GLLB-SC gives CsCl-type BaSe a hole effective mass (harmonic mean over directions) of 0.430 mₑ.

DFT-PBEsol predicts that Fe7Re6 [R-3m] has an E_f of -0.10 eV per atom.

HISS predicts that TiRe3S4Se4 [P3m1] has a calculated band-gap energy of 0.00 eV.

In experiments on unstrained AgAlS2 (I-42d), the band gap is 3.13 eV (single crystal, room-temperature gap). hybrid DFT (HSE06) gives AgAlS2 [P3m1] (+1% uniaxial strain along [11-20]) a calculated band-gap energy of 2.87 eV.

AK13 gives CaSn2O5 [C2/c] an average electron effective mass of 0.43 mₑ.

DFT (r2SCAN) predicts that NiPtBi3 [P21/m] (at 2 GPa) has a longest Pt–neighbour distance in the first coordination sphere of 3.019 angstrom and a (V − V0)/V0 of -2.799 %.

HISS predicts that Zr10CrW [P-1] has a calculated band-gap energy of 0.00 eV.

DFT (LDA) gives CsRbLa2O4 [P-6m2] (-3% uniaxial strain along [1-100], other dimensions held) an elastic strain energy of 9.295 meV/atom and a uniaxial tensile stress (negative in compression) of -5.114 GPa.